Simulation summary

In2AlP3 in P-3m1, neutral P vacancy (next to 6 In), 24-atom cell by revTPSS -> DOS within ~0.4 eV of EF 0.293 states/eV per atom
Al2AsSb in P2, Si substituting for Al (site 2 of 2), 1 in 12 by DFT (PBEsol) -> length of lattice vector a 5.960 Å, cell length b 5.944 Å, c-axis length 9.232 Å, average distance from the dopant site to its 4 nearest neighbors 2.540 Å, relative change in mean atomic volume -0.452 %
(100) ZrHfN surface in Pmn21, #31, slab thickness = 6.5 Å by r2SCAN meta-GGA -> E_vac − EF 3.15 eV
SnSi2O6 in C2, #5 by DFT (PBEsol) -> calculated band gap 3.19 eV
MgZn5O6 in P31m, (10-10) surface, 4.9 Å film by DFT (PBE) -> mean nearest-neighbour distance 1.916 Å, film thickness t from the outermost nuclear positions 3.300 Å, shortest interatomic contact 1.880 Å
(110) B2 RuAl surface, slab thickness = 4.2 Å by DFT (PBE) -> calculated band gap 0.00 eV [observed: bulk RuAl (Pm-3m): band gap = 0 eV (metallic, no gap)]
(110) ordered NaBr0.5Cl0.5 surface in P4/mmm, #123, slab thickness = 11.5 Å by PET-OMAD-S (machine-learned potential) -> surface formation energy 0.14 J/m^2
Sb2S3 in P-3m1 by PBE+D3(BJ) -> hole eff. mass (directional harmonic avg.) 0.611 m_e